DFT results

* TaHf4Se10 (C2/m): vdW-DF density of states within about 0.4 eV of the Fermi level 0.284 states/eV per atom
* Sn2Pd3Ca2 (R3m), neutral Vac_Sn center (11-fold site), 28-atom supercell, referenced to the pure elements: GGA-PBEsol defect formation energy 1.62 eV
* In2Ag2Au7 (C2/m): r²SCAN density of states within about 0.4 eV of the Fermi level 0.296 states/eV per atom
* Sn5AuSb4 (I4/mmm), (100) slab, film thickness 6.4 Å: HISS (remark: doubtful) work function 4.61 eV
* Y3C2 (R-3m): r2SCAN+SOC energy of formation -0.49 eV per atom
* Cu3CaO4 (Pm-3n), neutral Vac_O center, 32-atom host supercell: r²SCAN mean outward shift of the defect site's first shell of neighbours 0.040 Å, largest shift of a host atom 0.140 Å
* Mg2SiO4 (Cmc21), Pd_Mg center (4-fold site), 1 in every 12 substituted: RS-DDH theoretical widest gap near the Fermi level 5.247 eV, theoretical gap between filled and empty levels 5.247 eV [observed: undoped Mg2SiO4 (Pnma): optical gap 8.4 eV (optical absorption and reflectivity)]
* InNiF6 (R-3): GGA-PBEsol density of states within about 0.2 eV of the Fermi level 0.468 states/eV per atom, spin polarisation near the Fermi level 99.99 %, largest spin moment on one atom 0.795 μB